{"formula": "GaAlB2Sb4", "sg": "No. 38", "xc": "PBEsol", "volume [Å³/atom]": 23.0}
{"formula": "Ti4GaC2As", "sg": "No. 187", "xc": "PBEsol", "elastic constant C33 [GPa]": 278.8, "elastic constant C44 [GPa]": 126.8, "Poisson's ratio (Hill average)": 0.277, "longitudinal speed of sound in a polycrystal [km/s]": 6.946, "transverse speed of sound in a polycrystal [km/s]": 3.856, "elastic Debye temperature [K]": 541.9}
{"formula": "Ba2WO5", "sg": "No. 62", "case": "under uniaxial strain of +3% in the [001] direction", "xc": "r2SCAN", "energy relative to the unstrained cell [meV/atom]": 5.140, "uniaxial stress, positive in tension [GPa]": 3.484}
{"formula": "AgCd2AlTe4", "sg": "No. 121", "case": "-1.5% biaxial strain parallel to (001)", "xc": "r2SCAN+D3(BJ)-ATM", "calculated smallest direct gap [eV]": 1.507}
{"formula": "HfTi2C3", "sg": "No. 164", "case": "at 15 GPa", "xc": "PBEsol", "density of states within about 0.4 eV of the Fermi level [states/eV per atom]": 0.126}
{"formula": "Cd2AuZn3", "sg": "No. 166", "xc": "HSE06", "remark": "doubtful: it includes the strain energy of another functional's geometry", "formation energy [eV/atom]": -0.12}
{"formula": "Al3GaGeSb2Te", "sg": "Cm", "xc": "r2SCAN+D3(BJ)", "hole mass (harmonic mean over directions) [m_e]": 0.204, "energy of mixing from Ga4GeSb2Te and Al4GeSb2Te in the I-42m structure [meV/atom]": 1.659}
{"formula": "Sc2N", "sg": "No. 164", "xc": "PBEsol", "density of states within about 0.2 eV of the Fermi level [states/eV per atom]": 0.956, "mean Fermi velocity [10⁵ m/s]": 2.443, "shear modulus (Hill average) [GPa]": 31.37, "Young's modulus (Hill average) [GPa]": 85.28, "elastic constant C11 [GPa]": 236.1, "elastic constant C12 [GPa]": 64.72}
{"formula": "HgZn4SeTe4", "sg": "Cm", "case": "+0.75% biaxial strain in the (001) plane", "xc": "HSE06", "lowest optical phonon at the zone centre (negative if imaginary) [cm⁻¹]": 30.41}
{"formula": "CoPdAgIn", "sg": "No. 47", "case": "strained +3% in shear between [001] and [010]", "xc": "r2SCAN", "remark": "without LO-TO splitting", "highest zone-center phonon frequency [cm-1]": 196}
{"formula": "Ti2InSi", "sg": "P4/mmm", "xc": "LAK", "formation energy [eV/atom]": -0.32}
{"formula": "Os3As2", "sg": "No. 164", "xc": "HSE06", "density of states within about 0.2 eV of the Fermi level [states/eV per atom]": 0.463, "shear modulus (Hill average) [GPa]": 76.65, "Young's modulus (Hill average) [GPa]": 208.8, "elastic constant C11 [GPa]": 388.8, "elastic constant C12 [GPa]": 255.8, "elastic constant C13 [GPa]": 183.6}
{"formula": "Zr3RhNi2", "sg": "No. 123", "xc": "HSE12s", "calculated band gap [eV]": 0.00}
{"formula": "ordered Sn0.5Ge0.25Si0.25", "sg": "No. 156", "case": "+1.5% biaxial strain parallel to (11-20)", "xc": "HSE12s", "calculated band gap [eV]": 0.00}
{"formula": "Sr2CuO2F2", "sg": "No. 139", "xc": "vdW-DF2", "formation energy [eV/atom]": -2.95}
{"formula": "LaLuNb2O8", "sg": "No. 82", "case": "with the lattice vectors of LaScNb2O8", "xc": "DD-RSH-CAM", "calculated band gap [eV]": 6.90}
{"formula": "TiPt4Al3", "sg": "No. 139", "xc": "PBEsol", "bulk modulus [GPa]": 204}
{"formula": "Rb2ZrCl4Br2", "sg": "No. 87", "xc": "LDA", "remark": "without LO-TO splitting", "highest zone-center phonon frequency [cm-1]": 316}
{"formula": "ordered Mg0.8Zn0.2O", "sg": "No. 87", "xc": "rigid-ion Morse (force field)", "lowest optical phonon at the zone centre (negative if imaginary) [cm⁻¹]": 199.5}
{"formula": "MgHg3S2Te2", "sg": "R3m", "xc": "HSE06", "volume [Å³/atom]": 30.1}
{"formula": "Sr2Au2GeSi", "sg": "No. 99", "xc": "OFR2", "calculated band gap [eV]": 0.00}
{"formula": "CaPtH4", "sg": "Immm", "xc": "r2SCAN", "calculated band gap [eV]": 1.52}
{"formula": "ZnAg2SiS4", "sg": "Pmn21", "xc": "PBEsol", "calculated smallest direct gap [eV]": 1.326, "expt.": "ZnAg2SiS4 (Pc): optical gap = 3.28 eV"}
{"formula": "Ba2SiS2Se2", "sg": "No. 11", "xc": "r2SCAN", "formation energy [eV/atom]": -1.83}
{"formula": "PbHg3Se2Te2", "sg": "Cm", "xc": "PET-OMat-S (machine-learned potential)", "formation energy [eV/atom]": -0.21}
{"formula": "SeOF2", "sg": "Pca21", "xc": "r2SCAN+D3(BJ)", "volume [Å³/atom]": 15.8, "expt.": "volume = 16.44 Å³/atom (diffraction)"}
{"formula": "zinc-blende ZnSe", "sg": "No. 216", "case": "-1% biaxial strain parallel to (110)", "xc": "WC", "calculated band gap [eV]": 1.14, "expt.": "unstrained ZnSe (F-43m): band gap = 2.58 eV (298 K)"}
{"formula": "Pt2Si", "sg": "No. 225", "xc": "LDA", "volume [Å³/atom]": 14.9, "expt.": "Pt2Si (I4/mmm): volume = 15.49 Å³/atom (diffraction)"}
{"formula": "TiCrNiAl", "sg": "No. 216", "case": "under uniaxial strain of -1.2% in the [001] direction", "xc": "AM05+SOC", "net magnetic moment [μB/atom]": 0.39}
{"formula": "LuZnPO", "sg": "No. 166", "case": "under uniaxial strain of -2.4% in the [1-100] direction", "xc": "r2SCAN", "remark": "without LO-TO splitting", "highest zone-center phonon frequency [cm-1]": 490}
{"formula": "Au2Ge2BiSb", "sg": "No. 6", "case": "under uniaxial strain of +0.5% in the [001] direction", "xc": "r2SCAN+SOC", "volume [Å³/atom]": 23.0}
{"formula": "Zr4PtGa", "sg": "No. 97", "xc": "PET-OMat-S (machine-learned potential)", "bulk modulus [GPa]": 109}